First-principles data

AgCoCl3 (space group Cmc21), sheet, 1 layer
functional: PBEsol+DMFT
remark: not the ground state
calculated bandgap: 3.4 eV

ordered Hf0.8Zr0.2C(110) surface (space group I4/m), 15.5 Å thick layer
functional: HSEsol
calculated bandgap: 0.0 eV

ordered W0.5Mo0.5S2 (space group Pc), 2D sheet, 1L
functional: rev-vdW-DF2
calculated bandgap: 1.8 eV
expt.: W0.5Mo0.5S2 (alloy, P63/mmc): optical gap = 1.87 eV (1 layer, reflectance contrast at room temperature)

ordered Cd0.8Hg0.2S0.8Se0.2(010) surface (space group Cm), 6.2 Å thick layer
functional: HISS
calculated bandgap: 2.8 eV